Calculated properties

With DFT (PBEsol), we obtain for MoHfN2 in P-6m2, No. 187 a density of electronic states g(E) within roughly 0.2 eV on either side of the Fermi level of 0.617 states/eV per atom and an average vF of 2.837 10⁵ m/s. With r2SCAN meta-GGA, we obtain for LaLuSc2O6 in P-3m1 (+0.5% biaxial strain in the (0001) plane) a directionally averaged hole effective mass (harmonic mean) of 2.049 mₑ, a total energy per atom referenced to zero strain of 0.400 meV/atom and an average of the two in-plane principal stresses (tension taken as positive) of 1.213 GPa. With DFT (PBE), we obtain for FeCo in Amm2, No. 38 (-1.5% uniaxial deformation along [001]) an a of 2.856 Å, a lattice parameter b of 4.016 Å, a unit-cell edge length c of 11.87 Å, a theoretical density of 8.403 g/cm³, a mean nearest-neighbour distance of 2.420 Å and a shortest Fe nearest-neighbour distance of 2.413 Å. Experiment gives unstrained FeCo (phase not stated) a density of 8031 kg/m³, or 8.031 g/cm³. Calculations on Ti3Sr2BaO9 in P-3m1, No. 164 (+1.5% biaxial strain parallel to (0001)) with DFT (PBEsol) yield a total energy per atom referenced to zero strain of 5.939 meV/atom and an average of the two in-plane principal stresses (tension taken as positive) of 5.434 GPa. Calculations on ReSn2S3Se3 in P3m1 with DFT (PBE) yield a density of electronic states g(E) within roughly 0.2 eV on either side of the Fermi level of 0.407 states/eV per atom. Calculations on BiScNa2Sb in P4/nmm, No. 129 (+0.8% biaxial strain parallel to (001)) with DFT (PBEsol) yield a density of electronic states g(E) within roughly 0.2 eV on either side of the Fermi level of 0.845 states/eV per atom and an average of the two in-plane principal stresses (tension taken as positive) of 0.736 GPa. Calculations on an atomically thin sheet of HfSSe with DFT (PBEsol) yield an in-plane ⟨Y2D⟩ of 75.37 N/m. Calculations on W3NbTa2 in Cmmm, No. 65 (+2% biaxial strain parallel to (001)) with DFT (PBEsol) yield a density of electronic states g(E) within roughly 0.2 eV on either side of the Fermi level of 0.699 states/eV per atom, a total energy per atom referenced to zero strain of 14.03 meV/atom and an average of the two in-plane principal stresses (tension taken as positive) of 6.741 GPa. With HSEsol, we obtain for BVO4 in I-4, No. 82 (+1.6% uniaxial deformation along [110]) a calculated bandgap of 4.27 eV. With rSCAN, we obtain for NbTa2Hf2C5 in R-3m, No. 166 (+1% biaxial strain parallel to (0001)) a density of electronic states g(E) within roughly 0.2 eV on either side of the Fermi level of 0.240 states/eV per atom. With HSE06@PBE, we obtain for HfSe2 in P2_1/c, No. 14 a calculated bandgap of 1.40 eV. In the lab, HfSe2 (CdI2-type layered hexagonal, P-3m1) shows a band gap of 1.22 eV (single crystal, 300 K, optical absorption). Calculations on RuZrSr2O6 in I4/m, No. 87 (-3% biaxial strain parallel to (001)) with r²SCAN+rVV10 yield a spin polarisation near the Fermi level of -100 % and a maximum spin magnetic moment on a single atom of 1.451 μ_B. With DFT (PBE), we obtain for an atomically thin sheet of ordered MoS1.5Se0.5 (+2% in-plane biaxial strain) a mean nearest-neighbour distance of 2.446 Å, a thickness between the outermost atoms of 3.242 Å, a shortest S nearest-neighbour distance of 2.419 Å and a first-shell S bond distance (max.) of 2.436 Å. With LDA (VWN), we obtain for an atomically thin sheet of VS2 a magnetic moment per atom of 0.20 μB/atom. Calculations on ZnCdSn2O4 in P4/mmm, No. 123 with SevenNet-0 (machine-learned potential) yield a formation energy per atom of -0.88 eV/atom. Calculations on CrNaN2 in I-42d, No. 122 (+0.8% biaxial strain parallel to (001)) with AM05 yield a density of electronic states g(E) within roughly 0.2 eV on either side of the Fermi level of 0.474 states/eV per atom, a spin polarisation near the Fermi level of 21.11 % and a maximum spin magnetic moment on a single atom of 0.876 μ_B. With DFT-LDA, we obtain for Be2K2AsSb in P-6m2, No. 187 (remark: doubtful; without LO-TO splitting) a highest Γ-point phonon frequency of 633 cm^-1. Calculations on KHF2 in I4/mcm, No. 140 with PET-OMAD-S (machine-learned potential) yield an atomic volume of 13.4 Å3/atom. As measured, it has a volume of 13.68 Å³/atom (diffraction). With r2SCAN meta-GGA, we obtain for Sn2NiCo in Pmma, No. 51 a formation energy per atom of -0.06 eV/atom. Calculations on Cu2AgCd in P4/mmm, No. 123 with revPBE yield a density of electronic states g(E) within roughly 0.2 eV on either side of the Fermi level of 0.288 states/eV per atom. With r2SCAN meta-GGA, we obtain for VSr2P2O9 in Cc, No. 9 a magnetic moment per atom of 0.07 μB/atom. With DFT-LDA, we obtain for Sn3CuO4 in P4mm, No. 99 (+0.5% biaxial strain parallel to (001)) a calculated bandgap of 0.00 eV. With PBE+U, we obtain for Rh7Eu4As6 in Im-3m, No. 229 a magnetic moment per atom of 1.62 μB/atom. Calculations on NiAg11Sn3Sb in Pm with DFT (PBEsol) yield a density of electronic states g(E) within roughly 0.4 eV on either side of the Fermi level of 0.306 states/eV per atom.